DFT results

Formula, Symmetry, System, Method, Remark, Result, experiment
RuCo2PtAl4, R-3m, "neutral Al-on-Pt antisite, 32-atom cell", GGA-PBEsol, -, density of states within about 0.4 eV of the Fermi level 0.423 states/eV per atom, -
Rh4PtAl5, "P4/mmm, No. 123", "neutral vacancy on the rhodium sublattice (V_Rh) (site 1 of 2), calculated in a cell of 40 atoms", LAK, -, density of states within about 0.4 eV of the Fermi level 0.302 states/eV per atom, -
RuPtNiAl3, P4mm, -, r²SCAN, -, lattice constant a 3.031 Å; lattice constant c 8.575 Å, -
LiNbO2, P63/mmc, "Se substituting for O, 1 in 16", GGA-PBEsol, -, calculated widest gap near the Fermi level 1.505 eV; calculated gap between filled and empty levels 1.505 eV, -
NbS3-I, "P-1, No. 2", "sodium substitutional on niobium (Na_Nb) (site 1 of 2), 1 out of 8", r²SCAN+D3(BJ), -, substitution energy 2.16 eV, -
SrCaCu2P2, P-3m1, "neutral Cu vacancy, 24-atom cell, from the pure elements", r²SCAN, -, formation energy 0.61 eV, -
Nb4O5, "P42/nmc, No. 137", "arsenic substitutional on oxygen (As_O) (site 2 of 2), 1 out of 20", HSE, doubtful: it includes the strain energy of another functional's geometry, substitution energy 7.18 eV, -
YRhPO(100) slab, "P4/nmm, No. 129", film thickness 7.8 Å, HSE, doubtful, calculated smallest direct gap 0.762 eV, -
TaMoRu3Pt3, "P-6m2, No. 187", "silver substitutional on ruthenium (Ag_Ru), 1 out of 9", HSE, doubtful: it includes the strain energy of another functional's geometry, substitution energy 1.36 eV, -
Hf8Ru2CoRh, I4/mmm, -, r²SCAN, -, net magnetic moment 0.09 μB per atom, -
La3MnGaS7, P63, -, GGA-PBEsol, not the ground state, volume 22.0 Å³ per atom, volume = 22.68 Å³/atom (diffraction)
SrGeSe3, C2/m, "(001) surface, 18.8 Å film", r²SCAN, -, ionization potential 5.14 eV, -
Mg2Cd3S2Te3, "I-4m2, No. 119", -, HSE, -, density 4.544 g/cm³; mean distance to the nearest neighbour 2.680 Å; mean distance from S to its 4 nearest neighbours 2.591 Å, -
ZrCuSn, P63mc, "(11-20) surface, 6.6 Å film", r²SCAN+D3(BJ)-ATM, -, surface energy 1.74 J/m², -
Ti2CoGa3, "P63/mmc, No. 194", -, GGA-PBEsol, -, density of states within about 0.4 eV of the Fermi level 0.842 states/eV per atom; spin polarisation near the Fermi level 3.78 %; shear modulus (Hill average) 96.64 GPa; Young's modulus (Hill average) 238.3 GPa; elastic constant C11 260.2 GPa; elastic constant C12 84.36 GPa, -
Ag9Cu, "C2/m, No. 12", -, r²SCAN, -, lattice constant a 19.93 Å; lattice constant b 2.911 Å; lattice constant c 5.837 Å; density 10.26 g/cm³; mean distance to the nearest neighbour 2.812 Å; β of the conventional cell 98.45 °, -
Mg6ZnGa, Fmmm, "Au substituting for Mg (next to 2 Ga, 8 Mg and 2 Zn), 1 in 24", GGA-PBEsol, doubtful: it relaxed to a cell whose proportions differ from the given one's by over 8%, density of states within about 0.4 eV of the Fermi level 0.394 states/eV per atom, -
MgCd2S2Se, "Cm, No. 8", "neutral vacancy on the sulfur sublattice (V_S) (site 3 of 4), calculated in a cell of 36 atoms", LDA, -, calculated widest gap near the Fermi level 1.625 eV; calculated gap between filled and empty levels 1.625 eV, -
InAl2NP2, I-4m2, "(100) surface, 5.6 Å film", r²SCAN, -, ionization potential 4.75 eV, -
Ag4CuIn(11-20) slab, "P3m1, No. 156", film thickness 7.3 Å, HSE, -, work function 4.09 eV, -
AcCN2F(010) slab, "P21/m, No. 11", film thickness 12.3 Å, HISS, -, electron affinity 0.90 eV, -
InGa3AlP3As2, "C222, No. 21", -, r²SCAN, -, volume 22.3 Å³ per atom, -
MgRuIrGe(110) slab, "F-43m, No. 216", film thickness 8.5 Å, HSE, -, density of states within about 0.2 eV of the Fermi level 0.314 states/eV per atom, -
InGa6AlN8, "F-43m, No. 216", "neutral vacancy on the nitrogen sublattice (V_N) (next to 3 Ga and 1 In), calculated in a cell of 32 atoms", RS-DDH, doubtful, net spin moment of the cell 0.500 μB; largest spin moment on one atom 0.062 μB, -
ZrCo5, "F-43m, No. 216", "nickel substitutional on cobalt (Ni_Co) (16-fold site), 1 out of 20", r²SCAN, -, lattice constant a 6.709 Å; mean distance from the doped site to its 16 nearest neighbours 2.804 Å; change in volume per atom -0.309 %, -
CaLa3In12, "P4/mmm, No. 123", "neutral indium antisite on the lanthanum site (In_La) (site 2 of 2), 32-atom host supercell, chemical potentials taken from the elemental phases", SOGGA11, doubtful: it includes the strain energy of another functional's geometry, formation energy 2.42 eV, -
Co3NiPt4, I4/mmm, -, PBEsol+DMFT, -, largest lasting moment of a d shell in the paramagnet 1.285 μB; largest instantaneous moment of a d shell 1.800 μB; mass enhancement of the quasiparticles 2.561, -
AuAg(001) slab, "Pmma, No. 51", film thickness 5.0 Å, r²SCAN, -, mean distance to the nearest neighbour 2.821 Å; distance between the film's outermost nuclei 2.874 Å; shortest distance between two atoms 2.821 Å, -
FeSi2, "P4/mmm, No. 123", "platinum substitutional on silicon (Pt_Si), dopant: Pt, 6.25%", HSE, -, density of states within about 0.4 eV of the Fermi level 0.170 states/eV per atom, -
SrPb2I2Br4, Pm, -, r²SCAN+rVV10, -, bulk modulus 14 GPa, -
AgCu2, "P3112, No. 151", -, mBEEF, doubtful: it includes the strain energy of another functional's geometry, formation energy 0.10 eV per atom, -
Ta2W5MoN8, P1, "Cl substituting for N (site 8 of 8), 1 in 16", SevenNet-0 (machine-learned potential), -, substitution energy 4.04 eV, -